Simulation summary

Q: What does GGA-PBE give for ordered In0.5Ga0.5P0.5As0.5 (R3m) ((0001) biaxial strain, ε_∥ = +1%, ε_⊥ = 0)?
A: The energy relative to the unstrained cell is 2.103 meV/atom and the mean in-plane stress, positive in tension is 1.395 GPa.

When GaP0.5As0.5 (alloy, F-43m) is measured, the band gap is 2.0 eV (300 K).
Task: estimate the GGA-PBEsol result for ordered GaP0.5As0.5 (F-43m).
Answer: calculated band gap 0.97 eV

Task: estimate the DFT-LDA result for InSe (F-43m).
Answer: density of states within about 0.2 eV of the Fermi level 0.593 states/eV per atom and mean Fermi velocity 4.818 10⁵ m/s

Task: estimate the GGA-PBE result for TaRu3 (Pm-3m).
Answer: density of states within about 0.2 eV of the Fermi level 1.147 states/eV per atom, mean Fermi velocity 4.702 10⁵ m/s, shear modulus (Hill average) 131.9 GPa, Young's modulus (Hill average) 342.9 GPa, elastic constant C11 400.8 GPa and elastic constant C12 228.6 GPa

Task: estimate the GGA-PBE result for Na2NiCoAs2 (P-4m2) (-0.75% (110) biaxial strain).
Answer: density of states within about 0.2 eV of the Fermi level 0.668 states/eV per atom, spin polarisation near the Fermi level -1.30 %, largest spin moment on one atom 1.106 μB, energy relative to the unstrained cell 0.745 meV/atom and mean in-plane stress, positive in tension -0.717 GPa

Q: What does GGA-PBE give for Sr2HfGeO6 (Fm-3m) (remark: doubtful)?
A: The hole mass (harmonic mean over directions) is 1.213 m_e.

Task: estimate the GGA-PBE result for ordered ZnS0.875Se0.125 (Pm).
Answer: shortest distance from S to its first shell of neighbours 2.340 Å and longest distance from S to its first shell of neighbours 2.380 Å

Task: estimate the r²SCAN result for a 2D form of PtSSe (remark: doubtful).
Answer: ionization energy 5.88 eV